Simulation summary

| Compound | Symmetry | System | Method | Remark | Formation enthalpy [eV per atom] | expt. |
|---|---|---|---|---|---|---|
| palladium diarsenide | Pa-3, cubic | - | MACE-MPA-0 (machine-learned potential) | - | -0.3 | - |
| TiSnS2Se2 | P2/m | sheet, 1 layer | r2SCAN+rVV10 | doubtful: it includes the strain energy of another functional's geometry | -0.8 | - |
| Hf4Zr3IrSi8 | Pm, monoclinic | - | optB88-vdW | doubtful: it includes the strain energy of another functional's geometry | -0.7 | - |
| lanthanum lutetium oxide | P21/m, monoclinic | - | DFT-PBEsol | doubtful: it includes the strain energy of another functional's geometry | -3.5 | - |
| ZnAl2O4 spinel | Fd-3m | - | MACE-MPA-0 (machine-learned potential) | - | -2.8 | formation enthalpy = -2071 kJ/mol (298 K) |
| Hf3Zr2C5 | Immm | - | SevenNet-l3i5 (machine-learned potential) | - | -0.9 | - |
| α-MoSi2 | I4/mmm | - | DFT-PBE | doubtful: it includes the strain energy of another functional's geometry | -0.5 | formation enthalpy = -31.48 kcal/mol (298 K) |
| cobalt monoaluminide | C2/m, monoclinic | - | DFT (LDA) | doubtful: it includes the strain energy of another functional's geometry | -0.5 | CoAl (Pm-3m): formation enthalpy = -108 kJ/mol (give or take 0.03, by calorimetry, though another measurement gave -0.694 eV) |
| Nb2Se8I | I422, tetragonal | - | DFT-PBEsol | - | -0.6 | - |
| PbSnSe2 | P4/nmm, tetragonal | - | DFT-PBE | - | -0.5 | - |
| Sn3GeSi2N8 | Pm, monoclinic | - | PET-OMat-S (machine-learned potential) | - | -0.2 | - |
| Zn2CdHgS4 | P-42m | - | MACE-MPA-0 (machine-learned potential) | - | -0.6 | - |